In experiments on CoPt (P4/mmm), the volume is 13.34 Å³/atom (diffraction). Within PET-OMat-S (machine-learned potential), CoPt (space group P63/mmc) is found to have a mean atomic volume of 14 Å^3/atom. Hf5CoBi3 (space group P6_3/mcm, #193) was studied in PBE, where its mean atomic volume equals 22 Å^3/atom. WSSe (space group P-6m2, #187) (P-6m2 configuration, 30% heteroatomic pairs) was studied in GFN1-xTB (tight binding), where its mean atomic volume equals 18 Å^3/atom. MgAuAl (space group F-43m, #216) was studied in r2SCAN, where its mean atomic volume equals 20 Å^3/atom. Within PET-OMat-S (machine-learned potential), Ga2AlNAs2 (space group Cm, #8) is found to have a mean atomic volume of 19 Å^3/atom. InScO3 (space group R32, #155) was studied in LDA, where its mean atomic volume equals 12 Å^3/atom. Within PET-OMat-S (machine-learned potential), beta-germanium(IV) nitride (biaxial ε_∥ = +1.2%, (0001) plane) is found to have a mean atomic volume of 13 Å^3/atom. Lu2TaNbO8 (space group Immm, #71) (uniaxially strained by -1.2% along [001]) was studied in r2SCAN, where its mean atomic volume equals 13 Å^3/atom. Within MACE-MPA-0 (machine-learned potential), CrAlB3 (space group Cm) (-1% biaxial strain in the (001) plane) is found to have a mean atomic volume of 9 Å^3/atom. Within PET-OMat-S (machine-learned potential), SnGe9 (space group Imm2, #44) is found to have a mean atomic volume of 25 Å^3/atom. In the lab, Li2Pt (P6/mmm) shows a volume of 13.52 Å³/atom (diffraction). Li2Pt (space group P6/mmm, #191) was studied in PBE, where its mean atomic volume equals 14 Å^3/atom. When HfSiO4 (I41/amd) is measured, the volume is 10.73 Å³/atom (diffraction). Within SevenNet-l3i5 (machine-learned potential), hafnium orthosilicate (space group R-3m, #166) is found to have a mean atomic volume of 23 Å^3/atom. In the lab, TlCl (Pm-3m) shows a volume of 29.68 Å³/atom (diffraction). thallium(I) chloride (space group Fm-3m, #225) was studied in PET-OMAD-S (machine-learned potential), where its mean atomic volume equals 32 Å^3/atom. Experimentally, SrTiO3 (Pm-3m) has a volume of 11.91 Å³/atom (diffraction). Within PBE, STO (space group Amm2, #38) is found to have a mean atomic volume of 12 Å^3/atom. Measurements on LiH (Fm-3m) find a volume of 8.45 Å³/atom (diffraction). Within PBE, lithium hydride (space group P6_3/mmc, #194) is found to have a mean atomic volume of 9 Å^3/atom. When Ir (Fm-3m) is measured, the volume is 14.15 Å³/atom (diffraction). Within r2SCAN, iridium is found to have a mean atomic volume of 14 Å^3/atom. WMoS2Se2 (space group Cm, #8) was studied in GFN1-xTB (tight binding), where its mean atomic volume equals 18 Å^3/atom. Cd4SSeTe2 (space group P3m1) was studied in PBE, where its mean atomic volume equals 32 Å^3/atom. Lu3AlN (space group Pm-3m) was studied in MACE-MPA-0 (machine-learned potential), where its mean atomic volume equals 20 Å^3/atom. Within PBEsol, InGa5As6 (space group Cm) is found to have a mean atomic volume of 24 Å^3/atom. Measurements on PbFBr (P4/nmm) find a volume of 22.10 Å³/atom (diffraction). Within PBEsol, matlockite-type PbFBr is found to have a mean atomic volume of 22 Å^3/atom. Within CHGNet 0.3.0 (machine-learned potential), Sc2GaAlN4 (space group P3m1) is found to have a mean atomic volume of 13 Å^3/atom. In the lab, AlAs (F-43m) shows a volume of 22.67 Å³/atom (diffraction). rock salt aluminum arsenide was studied in PBEsol, where its mean atomic volume equals 18 Å^3/atom. Zr2GeSiO8 (space group I-4) was studied in PBEsol, where its mean atomic volume equals 10 Å^3/atom.